DFT results

B2 CoAl (space group Pm-3m); HSE06+D3; V/N 11 Å³/atom
In (space group I4/mmm); BEEF-vdW; V/N 29 Å³/atom [observed: volume = 26.02 Å³/atom (diffraction)]
nickelphosphide (trinickel phosphide); optB86b-vdW; V/N 11 Å³/atom [observed: volume = 10.98 Å³/atom (diffraction)]
orthorhombic rhodium silicide (Rh2Si) (space group #62); AM05; V/N 13 Å³/atom
cotunnite-type strontium hydride; PET-OMat (a learned potential that was trained on PBE), at its own relaxed structure and not DFT's; V/N 15 Å³/atom [observed: volume = 14.93 Å³/atom (293 K, diffraction)]
gupeiite (triiron silicide); PBE0; V/N 12 Å³/atom [observed: volume = 11.34 Å³/atom (diffraction)]
cubic NaBa4Sb3O12 (space group #229); r2SCAN meta-GGA; V/N 14 Å³/atom [observed: volume = 14.18 Å³/atom (298 K, diffraction)]
anatase TiO2 (space group I41/amd); HSEsol; V/N 11 Å³/atom [observed: volume = 11.36 Å³/atom (diffraction)]
orthorhombic YCu2 intermetallic (space group #74); LAK; V/N 19 Å³/atom [observed: volume = 18.07 Å³/atom (diffraction)]
hexagonal dinickel phosphide; HSEsol; V/N 10 Å³/atom [observed: volume = 11.17 Å³/atom (diffraction)]
orthorhombic Ca2CuO3 (dicalcium cuprate) (space group #71); optB88-vdW; V/N 13 Å³/atom [observed: volume = 12.56 Å³/atom (diffraction)]
tetragonal Nb5Ge3; LAK; V/N 17 Å³/atom
hexagonal Th7Rh3 intermetallic (space group #186); HSEsol; V/N 26 Å³/atom [observed: volume = 27.40 Å³/atom (diffraction)]
monoclinic Ni3Sn4 intermetallic (space group #12); optB88-vdW; V/N 18 Å³/atom [observed: volume = 17.86 Å³/atom (diffraction)]
trigonal CaI2 (calcium iodide) (space group #164); r2SCANh; V/N 43 Å³/atom
rhombohedral LaIr3 intermetallic (space group #166); r2SCAN+D3; V/N 18 Å³/atom
NaMnF3 (space group Pnma); MS2; V/N 13 Å³/atom [observed: volume = 12.76 Å³/atom (diffraction)]
monoclinic thallium tin sulfide (Tl2SnS3) (space group #12); DFT (PBEsol); V/N 27 Å³/atom [observed: volume = 27.15 Å³/atom (diffraction)]
orthorhombic sodium zinc tin sulfide (Na2ZnSn2S6) (space group #43); optB86b-vdW; V/N 25 Å³/atom [observed: volume = 25.28 Å³/atom (293 K, diffraction)]
CdCl2-type nickel(II) iodide; HSE06+D3; V/N 28 Å³/atom
A15 triniobium aluminide (space group #223); LAK; V/N 18 Å³/atom
SbAs (space group R3m); r2SCAN+D3; V/N 26 Å³/atom [observed: SbAs (R-3m): volume = 25.35 Å³/atom (diffraction)]
cubic Ni2NbSn intermetallic (space group #225); vdW-DF-cx; V/N 14 Å³/atom [observed: volume = 14.74 Å³/atom (diffraction)]
monoclinic Li3NiCoMnO6 (space group #5); rVV10; V/N 9 Å³/atom
orthorhombic palladium diselenide; revPBE (remark: it relaxed far from the starting structure); V/N 40 Å³/atom [observed: volume = 21.20 Å³/atom (diffraction)]
HoN (space group Fm-3m); vdW-DF-cx; V/N 14 Å³/atom [observed: volume = 14.44 Å³/atom (diffraction)]
orthorhombic Bi6Cu3S10I (space group #62); HSE06 hybrid DFT; V/N 24 Å³/atom [observed: volume = 23.98 Å³/atom (296 K, diffraction)]
double perovskite cesium sodium iron chloride (space group #225); BLYP; V/N 31 Å³/atom [observed: volume = 27.64 Å³/atom (300 K, diffraction)]
melilite-type strontium magnesium disilicate; r2SCAN meta-GGA; V/N 14 Å³/atom [observed: volume = 13.81 Å³/atom (293 K, diffraction)]
scheelite-type PWO; DFT (PBEsol); V/N 15 Å³/atom [observed: volume = 14.91 Å³/atom (diffraction)]
α-lanthanum sesquisulfide; revTPSS; V/N 25 Å³/atom [observed: volume = 25.78 Å³/atom (diffraction)]
orthorhombic silver palladium oxide (Ag2PdO2) (space group #71); r2SCAN0; V/N 14 Å³/atom [observed: volume = 13.56 Å³/atom (diffraction)]